Computed values

Calculations on Cd$_2$Zn$_4$SeS$_5$ [P1, no. 1] (+3% [001] uniaxial strain) with DFT-PBEsol (remark: without LO-TO splitting) yield a top optical phonon of 319 cm-1.
Calculations on Sc$_2$ZrIn [P4/mmm, no. 123] (+2% (001) biaxial strain, out-of-plane dimension fixed) with PET-OMAD-S (machine-learned potential) (remark: doubtful: it relaxed to a cell whose proportions differ from the given one's by over 8%; without LO-TO splitting) yield a top optical phonon of 173 cm-1.
With DFT-r2SCAN, we obtain for FeAl [Imma, no. 74] (external pressure of 6 GPa) (remark: doubtful: the cells may differ in a second way, such as a distortion that only some of them made, so their differences needn't come from the stated change; without LO-TO splitting) a top optical phonon of 383 cm-1.
With DFT (LDA), we obtain for zincblende BeSe [F$\bar{4}$3m, no. 216] (ε$_{biax}$ = -0.5% in the (001) plane) (remark: without LO-TO splitting) a top optical phonon of 526 cm-1. Measurements on BeSe (F-43m) find a highest zone-centre phonon of 501 cm⁻¹ (film, Raman scattering).